orthorhombic SrIr2B2 (Fddd) | r²SCAN | average volume per atom: 15 Å³ per atom; vs expt.: volume = 15.19 Å³/atom (diffraction)